Computed values

Formula, Space group, System, Method, Remark, Result, measured
CoCuAl3, P3m1, -1% biaxial strain in the (11-20) plane, GGA-PBEsol, -, unit-cell parameter a 4.015 Å; cell parameter along the c axis 4.847 Å; theoretical density 4.952 g/cm^3; mean nearest-neighbour distance 2.388 Å; minimum first-shell distance around Al 2.356 Å; distance from Al to its farthest first-shell neighbor 3.066 Å, -
Cd2GeSiO6, R3, +1.6% axial strain in the [0001] direction, HSE, -, calculated smallest valence-to-conduction band gap at the same k-point 3.777 eV, -
Sc3GaAl2N6, Cm, -, GW (G₀W₀@PBEsol), -, calculated smallest valence-to-conduction band gap at the same k-point 4.161 eV, -
Fe2PtBC, Cmcm, -, GGA-PBE, -, maximum spin magnetic moment on a single atom 1.490 μ_B, -
ordered Ga0.75Al0.25N, P3m1, -, HSE06@PBE, -, calculated smallest valence-to-conduction band gap at the same k-point 3.841 eV, "Ga0.75Al0.25N (alloy, P63mc): band gap 3.95 eV (film, 106 nm, 300 K, spectroscopic ellipsometry)"
SnWSe4 (tin tungsten selenide), P-6m2, -, DFT-LDA, -, average volume per atom 22.1 Å^3/atom, -
HfS2, P63/mmc, -, r²SCAN+SOC, doubtful: it includes the strain energy of another functional's geometry, total energy relative to the octahedrally coordinated 1T polytype 243.5 meV/atom, -
Ti2SbAsTe5, P3m1, -, optB88-vdW, -, ΔEf -0.21 eV atom⁻¹, -